crystal & space group & experiment & theory & calculated bandgap energy [eV] \\
\hline
Cu3MnRu4O12 & Im-3 & - & r²SCAN & 0.0 \\
ZnNiO2 & P4/mmm & - & HSE & 3.2 \\
monoclinic Lu$_{2}$Cu$_{2}$Se$_{3}$S & P2$_{1}$, monoclinic & - & HSE & 1.9 \\
monoclinic SiPN$_{3}$ & P2$_{1}$, monoclinic & - & r²SCAN+rVV10 & 5.0 \\
monoclinic potassium acid carbonate & P2$_{1}$/c, monoclinic & - & HSE & 7.2 \\
cubic ordered Cd$_{0.25}$Zn$_{0.75}$S & P$\bar{4}$3m, cubic & Cd0.25Zn0.75S (alloy, P63mc): band gap 3.2 eV (film, optical absorption) & HSE & 2.9 \\
W3BC4 & R3m & - & GGA-PBE & 0.0 \\
LiBeSb & P63mc & - & HSE & 1.3 \\
K2ReH9 & R32 & - & r²SCAN & 6.0 \\
orthorhombic ThPt$_{2}$Si & Cmcm, orthorhombic & - & r²SCAN & 0.0 \\
hexagonal beryllium aluminium oxide & P6$_{3}$mc, hexagonal & BeAl2O4 (chrysoberyl, Pnma): band gap 9.0 eV (single crystal) & HSE & 8.6 \\
rock-salt scandium monosulphide & Fm$\bar{3}$m, cubic & band gap 0 eV (metallic, no gap) & r²SCAN & 0.0 \\